orthorhombic Sc<sub>2</sub>S<sub>2</sub>BrI [No. 25], freestanding sheet, 1 monolayer by TASK (remark: doubtful) -> E<sub>vac</sub> − E<sub>VBM</sub> 6.68 eV
tetragonal Sr<sub>6</sub>Sb<sub>3</sub>O<sub>2</sub> [No. 139] by r2SCAN meta-GGA -> calculated band gap 0.00 eV
trigonal In<sub>3</sub>Pt<sub>2</sub>RhLa<sub>3</sub> [No. 157], neutral indium-site vacancy (VIn), supercell size: 27 atoms, reference: pure elements by HSE06 hybrid DFT (remark: doubtful: it includes the strain energy of another functional's geometry) -> defect formation enthalpy ΔH<sub>f</sub> 2.06 eV
ZrCo2Al [Fm-3m] by GGA-PBEsol -> net spin moment 0.24 μ_B/atom [experiment: saturation moment per atom 0.1975 μB]
Y2VPO8 [I-4m2], N substituting for O (next to 1 P), 1 in 24 by GGA-PBEsol -> total magnetization of the cell 1 μB, largest single-site spin moment (m<sub>max</sub>) 0.512 μB
triclinic Ga<sub>2</sub>In<sub>4</sub>As<sub>3</sub>Sb<sub>3</sub> [No. 1], zinc-on-gallium substitution (ZnGa) (next to 1 As and 3 Sb), 1-in-6 replacement by DFT-LDA -> calculated highest occupied to lowest unoccupied eigenvalue gap 0.000 eV
tetragonal Pt<sub>2</sub>LaMg<sub>2</sub> [No. 139], cobalt-on-platinum substitution (CoPt), 1-in-10 replacement by HSE06 hybrid DFT -> ΔE<sub>sub</sub> 3.55 eV
monoclinic Cu<sub>3</sub>PSSe<sub>3</sub> [No. 8], tellurium-on-selenium substitution (TeSe) (site 1 of 2), 1-in-12 replacement by r2SCAN+SOC (remark: doubtful: it includes the strain energy of another functional's geometry) -> ΔE<sub>sub</sub> 0.52 eV
Ta3NbPt12 [Fmm2] by r2SCAN meta-GGA -> E<sub>f</sub> -0.75 eV/atom
monoclinic Al<sub>2</sub>GaN<sub>3</sub> [No. 12], carbon-on-nitrogen substitution (CN) (site 1 of 4), 1-in-18 replacement by HSE06 hybrid DFT -> calculated widest gap in the density of states around E<sub>F</sub> 3.557 eV, calculated highest occupied to lowest unoccupied eigenvalue gap 0.000 eV [experiment: Al2GaN3 (alloy, P63mc): band gap 4.87 eV (film, optical transmittance and reflectance)]
(11-20) rhombohedral Cu<sub>2</sub>Ag<sub>2</sub>Co<sub>3</sub> surface [No. 160], 6.5-Å-thick slab by EAM (force field) -> specific surface energy 1.47 J m⁻²
trigonal SnGe<sub>14</sub>C [No. 156], neutral tin-site vacancy (VSn), 64 atoms/cell by r2SCAN meta-GGA -> average outward relaxation of the first-neighbor shell around the defect -0.565 Å, largest host-atom relaxation distance 0.632 Å